Calculations on C2MoNZr2 (space group P3m1) with DFT-PBEsol yield a D_calc of 7.546 g/cm³, an avg. NN distance rNN of 2.236 Å, a lattice parameter a of 3.218 Å, a unit-cell parameter c of 7.765 Å and a mean distance between the molybdenum site and the 6 closest atoms of 2.211 Å. Calculations on ordered Ga1.5Al0.5O3 (space group Cm) with PBE+D3 yield a volume per atom of 10.5 Å3/atom. Calculations on a two-dimensional crystal of HfS2Se2Zr with PBE0@PBE yield a VBM depth below vacuum of 6.72 eV. With DFT-PBEsol, we obtain for Ag2BGaSi2 (space group P-6m2) a D_calc of 6.078 g/cm³, an avg. NN distance rNN of 2.410 Å, a lattice parameter a of 3.797 Å, a unit-cell parameter c of 7.711 Å and a mean distance between the silver site and the 13 closest atoms of 2.975 Å. With DFT-PBEsol, we obtain for C2N3Nb2W3 (space group P-6m2) a calculated E_gap of 0.00 eV. With DFT-PBEsol, we obtain for Co3Ni4Pd8Pt (space group R3m) (16 GPa) a near-Fermi-level density of states (DOS, window half-width ≈ 0.4 eV) of 1.261 states/eV per atom, a spin polarization P close to the Fermi level of -51.03 % and a highest spin magnetic moment among all atomic sites of 1.944 μ_B. With DFT-r2SCAN, we obtain for AgGaMn6N2 (space group Fm-3m) a magnetic moment per atom of 1.82 μB per atom. Calculations on FeO3Sb (space group R3m) with DFT-r2SCAN yield a D_calc of 5.745 g/cm³, an avg. NN distance rNN of 1.940 Å, a lattice parameter a of 5.633 Å, a unit-cell parameter c of 7.121 Å and a mean distance between the antimony site and the 3 closest atoms of 2.026 Å. With DFT-PBEsol, we obtain for CNTaZr (space group R3m) a volume per atom of 11.5 Å3/atom. Calculations on beta-yttrium disilicate with DFT-PBE yield a volume per atom of 13.3 Å3/atom. When Y2Si2O7 (C2/m) is measured, the volume is 12.92 Å³/atom (280 K, diffraction). With MACE-MPA-0 (machine-learned potential), we obtain for HfO6Pb2Zr (space group R3m) a volume per atom of 15.0 Å3/atom. With vdW-DF-cx, we obtain for hcp Fe (space group P63/mmc) (at 6 GPa) a near-Fermi-level density of states (DOS, window half-width ≈ 0.2 eV) of 1.134 states/eV per atom and a ⟨vF⟩ of 3.828 10⁵ m/s. With PET-OMat-S (machine-learned potential), we obtain for Bi2PbSn (space group R3m) (2 GPa) a volume per atom of 32.1 Å3/atom. With HSE06@PBE, we obtain for ordered Ga0.375Al0.625N (space group P3m1) (ordered P3m1 structure with 12% unlike-atom pairs) a calculated E_gap of 4.01 eV. Calculations on a two-dimensional crystal of HfTe4W (biaxially strained in plane by +0.5%) with DFT-PBE yield a workfunction of 5.04 eV. With PET-OMat-S (machine-learned potential), we obtain for AlAs4Ga2In (space group Cm) (under uniaxial strain of -1.5% in the [001] direction) a volume per atom of 24.9 Å3/atom.